Calculated properties

crystal & symmetry & case & functional & remark & result & expt. \\
\hline
defect chalcopyrite CdGa2S4 & I-4 & +1.5% uniaxial strain along [100] & PET-MAD-S 1.6 (machine-learned potential) & - & strain-induced change in total energy 0.612 meV/atom; uniaxial stress σ (positive in tension) 0.605 GPa & - \\
tetragonal As$_2$Cr$_2$Sr & I4/mmm & +2.4% uniaxial strain along [001] & r2SCAN & doubtful: it relaxed to a cell whose proportions differ from the given one's by over 8% & V/N 21.0 Å^3/atom & - \\
HfZrTiN3 & P3m1 & - & PBE & - & lattice parameter along the a axis 3.168 angstrom; c-axis lattice parameter 7.711 angstrom; mass per unit volume 8.907 g/cm3; mean distance to the closest neighbouring atom 2.212 angstrom & - \\
cubic CCr$_3$Re$_3$ & Fd$\bar{3}$m & - & PBE & - & magnetization M 0.00 μB/atom & - \\
tetragonal CGe$_2$O$_2$ & I$\bar{4}$m2 & -1% biaxial strain in the (001) plane & mBJ & - & calculated E$_{gap}$ 3.16 eV & - \\
tetragonal O$_4$TaY & P$\bar{4}$m2 & at 4 GPa & r2SCAN & - & calculated E$_g$^dir 3.277 eV & O4TaY (C2/c) at ambient pressure: optical gap = 5.0 eV (single crystal, absorption edge from Tauc plots of polarized transmittance) \\
GeSSe & - & 2D slab, -3% biaxial strain in its plane & PBE & doubtful & work function 5.59 eV & - \\
tetragonal ordered Sn$_{0.5}$Ge$_{0.5}$O & P4/nmm & +3% biaxial strain in the (001) plane & rev-vdW-DF2 & - & V/N 16.7 Å^3/atom & - \\